| Crystal | Space group | Case | experimental value | Method | Remark | Result |
|---|---|---|---|---|---|---|
| TaRhNiCu | I-4m2 | - | - | r2SCAN-L | - | formation enthalpy -0.33 eV atom⁻¹ |
| Sn5GeSi3C | Cm | - | - | HSE12 | - | V/N 24.6 Å³/atom |
| RuRhAu2 | I-4m2 | - | - | DFT (LDA) | - | bulk modulus B 252 GPa |
| Nb2Ru4Mo3 | P-3m1 | - | - | DFT-PBEsol | - | lowest zone-centre optic mode frequency (negative when imaginary) 73.89 cm⁻¹ |
| LiCaRuGa3 | R3m | (0001) in-plane biaxial strain of +1.5%, no out-of-plane cell relaxation | - | DFT-PBEsol | - | lowest zone-centre optic mode frequency (negative when imaginary) 105.3 cm⁻¹ |
| CsAuMgTe2 | Cmme | (010) biaxial strain, ε = +1.5% | - | WC | - | computed electronic band gap 2.03 eV |
| CaBi2O6 | P-31m | - | - | DFT-PBEsol | - | bulk modulus B 87 GPa |
| In3Al2As4Sb | R3m | - | - | AM05 | - | computed electronic band gap 0.00 eV |
| Mg3Pd6Ag2Au | C2/m | - | - | DFT-PBEsol | - | V/N 15.5 Å³/atom |
| Zr3IrNi2Zn3 | P-62m | - | - | DFT-PBEsol | doubtful: the average over energy may be far from the value at the Fermi level itself, and can even change the other way | D(E) averaged from about 0.2 eV below to about 0.2 eV above E_F 0.710 states/eV per atom |
| V2MoN3 | R32 | - | - | TPSS | - | D(E) averaged from about 0.2 eV below to about 0.2 eV above E_F 0.424 states/eV per atom |
| rhombohedral bismuth ferrite | - | (0001) biaxial strain, ε = -3% | - | PBEsol+DMFT | - | largest paramagnetic-state d-shell local moment at long times 4.662 μ_B; maximum instantaneous local moment of a d shell 4.692 μ_B |
| InScO3 | P6_3/mmc | lattice fixed to that of InGaO3 | - | PET-OMAD-S (machine-learned potential) | - | bulk modulus B 243 GPa |
| calcium titanate-type magnesium aluminate | - | uniaxial strain ∥ [001]: +0.5% | unstrained MgAl2O4 (spinel, Fd-3m): static permittivity 8.6 (at 1 MHz) | DFT-PBEsol | - | static dielectric constant ε_0 14.7 |
| In5NP3As | Imm2 | uniaxial strain ∥ [100]: -1% | - | DFT-r2SCAN | - | lowest zone-centre optic mode frequency (negative when imaginary) 46.43 cm⁻¹ |
| Tl3VSe4 | I-43m | (111) in-plane biaxial strain of +4.5%, no out-of-plane cell relaxation | - | DFT-PBEsol | - | computed electronic band gap 1.51 eV |
| Al3NPAs | Imm2 | - | - | DFT-PBEsol | - | computed smallest direct gap 0.420 eV |
| IrRhPt10 | C2/m | (001) in-plane biaxial strain of +4.5%, no out-of-plane cell relaxation | - | DFT-PBEsol | - | D(E) averaged from about 0.4 eV below to about 0.4 eV above E_F 1.671 states/eV per atom; strain energy E_s 102.7 meV per atom; average in-plane stress (tensile positive) 21.66 GPa |
| Hf4PdPt3Ge4 | P-43m | - | - | OFR2 | - | V/N 18.8 Å³/atom |
| Cu2Al3 | P-3m1 | - | - | DFT-r2SCAN | - | formation enthalpy -0.19 eV atom⁻¹ |
| Pt2AgAu | P2/m | (001) biaxial strain, ε = +2% | - | DFT-HSE06 | - | D(E) averaged from about 0.2 eV below to about 0.2 eV above E_F 0.353 states/eV per atom; ⟨v_F⟩ 7.949 10⁵ m/s; average in-plane stress (tensile positive) 5.113 GPa |
| antimony trifluoride | Ama2 | - | volume 16.76 Å³/atom (diffraction) | rVV10 | - | V/N 15.8 Å³/atom |
| Nb2O2IBr3 | P1 | +3% uniaxial strain along [010] | - | r2SCAN+D3(BJ) | - | maximum distance from O to its first-shell neighbors 2.053 angstrom; mean transverse strain ε_trans -0.836 % |
| L12 NbCo3 | Pm-3m | - | - | DFT-PBEsol | without LO-TO splitting | highest optical phonon frequency at Γ 265 cm⁻¹ |
| MoCu4Al3 | P4/mmm | lattice fixed to that of MoRu4Al3 | - | vdW-DF-cx | - | computed electronic band gap 0.00 eV |
| RhB2 | Pmmn | - | - | DFT-HSE06 | - | D(E) averaged from about 0.2 eV below to about 0.2 eV above E_F 0.318 states/eV per atom |
| ordered Sc0.5Ga0.5N | R3m | - | - | DFT-HSE06 | - | formation enthalpy -1.09 eV atom⁻¹ |
| MgSe | P42/mnm | - | MgSe (zinc blende, F-43m): band gap 4.05 eV (300 K) | DD-r2SCANH | - | computed electronic band gap 4.49 eV |
| α-GeTe | R3m | +1% biaxial strain in the (0001) plane | unstrained GeTe (R3m): thermal conductivity 2.04 W/(m K) (lattice part) | DFT-r2SCAN | - | lowest zone-centre optic mode frequency (negative when imaginary) 96.41 cm⁻¹; lattice thermal conductivity parallel to c (300 K) 1.614 W m-1 K-1 |
| carbon tetrachloride | I-42m | - | - | HSE06+BSE | - | binding energy E_bind of the lowest momentum-direct exciton 3.071 eV; refractive index at 589 nm including excitonic effects 1.695 |
| Ir2RhAl3 | Cmmm | (001) biaxial strain, ε = +2% | - | DFT-PBEsol | - | lowest zone-centre optic mode frequency (negative when imaginary) 101.9 cm⁻¹ |
| ordered W0.8Mo0.2 | Fmmm | uniaxial strain ∥ [010]: +1.6% | - | DFT-PBEsol | - | computed electronic band gap 0.00 eV |